- Cs$_{4}$AgI$_{3}$ (Cmmm, No. 65), P = 2 GPa: GGA-PBEsol mean electronic relative permittivity 3.595, long-wavelength refractive index (mean over directions) 1.896
- Na$_{3}$H$_{2}$F (Immm, No. 71), P = 1.5 GPa: r²SCAN volume 12.6 Å³ per atom
- 1T-hafnium disulphide (P$\bar{3}$m1, No. 164), P = 1 GPa: evGW0@r2SCAN calculated band gap 2.16 eV; vs experiment: HfS2 (P-3m1) at ambient pressure: band gap = 1.7 eV
- Zn$_{3}$Al$_{2}$S$_{5}$Se (R3, No. 146): r²SCAN volume 21.2 Å³ per atom